Simulation summary

Compound; Symmetry; Case; experiment; Theory; Remark; Result
S4Sn3Sr; R-3m, No. 166; -; -; PBEsol; -; energy of formation -0.87 eV per atom
Al2As2Bi3In3; Imm2, No. 44; -; -; PET-OMAD-S+D3(BJ) (machine-learned potential); -; volume 30.3 Å³ per atom
AlAsHgSe; R3m, No. 160; -; -; SevenNet-0+D3(BJ) (machine-learned potential); -; bulk modulus 58 GPa
Ga2Se2SrTe2; Cccm, No. 66; -; -; r²SCAN; without LO-TO splitting; top optical phonon 266 cm⁻¹
Ba3LaO4; C2/m; -4.5% biaxial strain in the (001) plane; -; SevenNet-0 (machine-learned potential); without LO-TO splitting; top optical phonon 342 cm⁻¹
AgCl5Li4; R3m, No. 160; -; -; vdW-DF-C09; -; mean electron mass 0.72 electron masses
HfSi2Ti2Zr; Cm, No. 8; -; -; r2SCAN+SOC; -; energy of formation -0.73 eV per atom
Al5As2P3; I-4m2, No. 119; -; -; HSE06; -; theoretical band gap 2.13 eV
AlIrO4; Cmmm, No. 65; -; -; r²SCAN; -; volume 9.8 Å³ per atom
Ba2IrCu; R3m; -; -; r2SCAN+D3(BJ); doubtful; mean Fermi velocity 2.800 10⁵ m/s
Al2C4TaTi5; P3m1, No. 156; -; -; r²SCAN; -; "density 5.672 g/cm³; mean distance to the nearest neighbour 2.238 Å; lattice constant a 3.079 Å; lattice constant c 18.63 Å; mean distance from the Ta site to its 3 nearest neighbours 2.138 Å"
InMgScZn; Pmmm, No. 47; -; -; PET-OMat-S (machine-learned potential); -; bulk modulus 60 GPa
AlInSb2; Pmn21, No. 31; -; -; r²SCAN; -; "lowest optical phonon at the zone centre (negative if imaginary) 32.96 cm⁻¹; mean lattice thermal conductivity at 300 K 13.18 W/(m K); mean lattice thermal conductivity at 300 K with a single isotope of each element 13.30 W/(m K)"
ZnAl2SiN4; Pm; -; -; AFQMC; -; cohesive energy 5.326 eV/atom
GaIrRhTi; I-4m2, No. 119; -; -; PBEsol; -; "resistivity times mean free path, ρλ (mean over directions) 14.48 10⁻¹⁶ Ω m²; resistivity times mean free path, ρλ (in the basal plane) 84.39 10⁻¹⁶ Ω m²; resistivity times mean free path, ρλ (along c) 5.451 10⁻¹⁶ Ω m²; Poisson's ratio (Hill average) 0.306; longitudinal speed of sound in a polycrystal 5.561 km/s; transverse speed of sound in a polycrystal 2.939 km/s"
Ag5Ba2LaSSe5; Cm, No. 8; +1% equibiaxial strain in (010); -; r²SCAN; -; static permittivity 14.7
CdMg2Te4Zn; Pmm2, No. 25; shear strain of +1.12% between the [010] and [100] directions; -; GW (G₀W₀@HSE06); -; theoretical smallest direct gap 2.857 eV
CsRbSeTe; P3m1, No. 156; -; -; PET-OMAD-S (machine-learned potential); without LO-TO splitting; top optical phonon 198 cm⁻¹
BeSe; P42/mnm; +2% uniaxial strain along [001], other dimensions held; unstrained BeSe (zincblende, F-43m): smallest direct gap = 5.5 eV (direct gap at zone centre); HSE06; -; "theoretical smallest direct gap 4.090 eV; energy relative to the unstrained cell 3.410 meV/atom; uniaxial stress, positive in tension 3.106 GPa"
Pt3Rh; Pmmm, No. 47; -; Pt3Rh (alloy, Fm-3m): Young's modulus = 201.3 GPa (compiled from Darling); PBEsol; -; "density of states within about 0.2 eV of the Fermi level 1.815 states/eV per atom; shear modulus (Hill average) 97.75 GPa; Young's modulus (Hill average) 263.8 GPa; Poisson's ratio (Hill average) 0.349; longitudinal speed of sound in a polycrystal 4.652 km/s; transverse speed of sound in a polycrystal 2.238 km/s"
F6RbRh; R-3m, No. 166; -; -; LDA; -; net moment 0.25 μB per atom
body-centered cubic elemental tantalum; -; +2% [001] uniaxial strain; unstrained Ta (Im-3m): plasma energy = 7.2 eV (295 K, Drude fit); LDA; -; "Drude plasma energy (along c) 8.732 eV; resistivity times mean free path, ρλ (mean over directions) 4.211 10⁻¹⁶ Ω m²; resistivity times mean free path, ρλ (in the basal plane) 4.132 10⁻¹⁶ Ω m²; resistivity times mean free path, ρλ (along c) 4.379 10⁻¹⁶ Ω m²"
Cd5Sr; P6/mmm, No. 191; -; -; PET-OMAD-S (machine-learned potential); -; lowest optical phonon at the zone centre (negative if imaginary) 37.81 cm⁻¹
LaPSeSr; R3m, No. 160; -0.8% equibiaxial strain in (0001); -; revM06; -; theoretical band gap 2.89 eV